DFT results

With HSE, we obtain for Al2LuO6Y (P-3m1, no. 164) a theoretical smallest direct gap of 5.698 eV.
With PBEsol0, we obtain for beta-MgMoO4 (C2/m) (-0.75% biaxial strain in the (001) plane) a theoretical smallest direct gap of 6.103 eV. Experiment gives unstrained MgMoO4 (C2/m) a band gap of 4.97 eV (single crystal, optical absorption edge).
With evGW0@PBEsol, we obtain for Mg4Nb2Se9 (P63/m) a theoretical smallest direct gap of 2.126 eV.
Calculations on Al6As8GaIn (Cm, no. 8) with mBJ yield a theoretical smallest direct gap of 1.793 eV.
With revPBE0, we obtain for Ge2O5Zn (P-1, no. 2) a theoretical smallest direct gap of 4.972 eV.
Calculations on Cs2S3Si (C2/m, no. 12) with PBEsol+D3 yield a theoretical smallest direct gap of 2.907 eV.
Calculations on BaSrO2 (P-6m2) (+2% uniaxial strain along [11-20]) with rSCAN yield a theoretical smallest direct gap of 3.311 eV.
With B3PW91, we obtain for C14H10N2 (P21/c, no. 14) (at 0.5 GPa) a theoretical smallest direct gap of 3.804 eV.
With DD-r2SCANH, we obtain for C10H20MgO12 (P-1) a theoretical smallest direct gap of 6.185 eV.
With HSE, we obtain for CuO5PZr (C2/c, no. 15) a theoretical smallest direct gap of 3.896 eV.
With HSE06+D3, we obtain for AsS2 (C2/m) a theoretical smallest direct gap of 2.260 eV and a hole mass (harmonic mean over directions) of 0.393 m_e.
With DD-RSH-CAM, we obtain for C2H6Zn (P21/c) a theoretical smallest direct gap of 7.413 eV.
With M06-SX, we obtain for β-MoSi2 (P6222) (+0.8% biaxial strain in the (10-10) plane) a theoretical smallest direct gap of 1.367 eV.
With HSE06+D3(BJ), we obtain for C4H10O (P1, no. 1) (at 1.5 GPa) (remark: doubtful: the cell isn't fully relaxed) a theoretical smallest direct gap of 7.859 eV.
With HSE, we obtain for AgAuBa4O6 (Cmcm, no. 63) (at 15 GPa) a theoretical smallest direct gap of 2.895 eV.
Calculations on Br3Li3MoO3 (R3, no. 146) with DD-r2SCANH yield a theoretical smallest direct gap of 4.293 eV.
Calculations on half-Heusler GePtTi (F-43m, no. 216) (+1.2% (110) biaxial strain) with HSE yield a theoretical smallest direct gap of 2.450 eV, a hole mass (harmonic mean over directions) of 0.595 m_e, an energy relative to the unstrained cell of 4.592 meV/atom and a mean in-plane stress, positive in tension of 3.457 GPa.
Calculations on NaSbSe2 (R-3m, no. 166) with HSE yield a theoretical smallest direct gap of 1.458 eV. Experiment gives NaSbSe2 (Fm-3m) a band gap of 1.3 eV (298 K, approximate).
Calculations on C11H17NO3 (P1, no. 1) (+0.75% uniaxial deformation along [001]) with r2SCAN+D3(BJ) yield a theoretical smallest direct gap of 4.632 eV.
With r²SCAN, we obtain for AsNa2SbZn2 (P-4m2, no. 115) a theoretical smallest direct gap of 0.259 eV.
Calculations on AsBaO3 (Fm-3m, no. 225) with HSE yield a theoretical smallest direct gap of 2.759 eV.
With DSH, we obtain for B2CaO4 (Cccm, no. 66) a theoretical smallest direct gap of 9.549 eV.
Calculations on C3H5N9 (P-1, no. 2) ((001)-plane biaxial strain: +2%, cell clamped out of plane) with HISS yield a theoretical smallest direct gap of 5.443 eV and a hole mass (harmonic mean over directions) of 5.415 m_e.
Calculations on Cu2HfTe3 (C2/m) (-1.2% uniaxial strain along [100]) with HSE yield a theoretical smallest direct gap of 0.928 eV, an energy relative to the unstrained cell of 1.040 meV/atom and a uniaxial stress, positive in tension of -0.921 GPa.
With evGW0@r2SCAN, we obtain for BiSb3S3Te3 (Pm) a theoretical smallest direct gap of 0.539 eV.
Calculations on Ga4Se7TeTl4 (P3m1, no. 156) with PBEsol0 (remark: doubtful) yield a theoretical smallest direct gap of 0.669 eV.
With TPSSh, we obtain for CaSnO3 (R-3) a theoretical smallest direct gap of 4.555 eV.
With HSE06+D3(BJ), we obtain for HfO4Sn (P-3m1, no. 164) a theoretical smallest direct gap of 3.759 eV.
Calculations on CP4Si2 (Aea2, no. 41) (+3.6% shear, axes [010] and [100]) with SCAN+rVV10 (remark: doubtful: the gap is so narrow that the bands may be crossed or inverted) yield a theoretical smallest direct gap of 0.835 eV.
With TPSSh, we obtain for AlAsIn2P2 (Cm, no. 8) a theoretical smallest direct gap of 1.601 eV.
With optB88-vdW, we obtain for Br2Hg (Cmc21, no. 36) (remark: doubtful: it relaxed to a cell whose proportions differ from the given one's by over 8%) a theoretical smallest direct gap of 1.813 eV. In experiments on it, the band gap is 3.5 eV.
Calculations on CsTaF6 (R-3m) (on the lattice of RbTaF6) with DD-r2SCANH yield a theoretical smallest direct gap of 12.13 eV and a median energy of the optical transitions of 18.74 eV.